Task: estimate the HSE03 result for the ZrVS4(010) surface (space group Pc, #7) (6.0 Å thick layer).
Answer: CBM depth below vacuum 5.24 eV

Task: estimate the GGA-PBEsol result for As replacing Ge in Sn2GeSi2 (space group P-1, #2) (1 out of 6).
Answer: substitution energy 0.34 eV

Task: estimate the BLYP+D3 result for the (100) surface of Ag3AsS4 (silver tetrathioarsenate) (space group Pmn21, #31) (15.5 Å thick layer).
Answer: CBM depth below vacuum 4.15 eV

Task: estimate the HSEsol result for the Pt4Si(100) surface (space group P4/nmm, #129) (5.9 Å thick layer).
Answer: calculated E_gap 0.00 eV

Q: What does GGA-PBEsol give for SrAgBiSe3 (space group P21/m)?
A: The bulk modulus is 44 GPa.

Q: What does HSE06 hybrid DFT give for a neutral vacancy on the Zr sublattice in Zr2Co2Al (space group Immm, #71) (supercell of 30 atoms)?
A: The average DOS within approximately ±0.4 eV of the Fermi level is 0.524 states/eV per atom.

In the lab, Au3Zn (Cmce) shows a volume of 16.26 Å³/atom (diffraction).
Task: estimate the r2SCAN meta-GGA result for Au3Zn (space group P-6m2, #187).
Answer: V/N 16.8 Å^3/atom

Task: estimate the PET-OMAD-S (machine-learned potential) result for In replacing Mg in Mg2Cd3HgTe6 (space group P-4m2, #115) (1 out of 8).
Answer: substitution energy 1.22 eV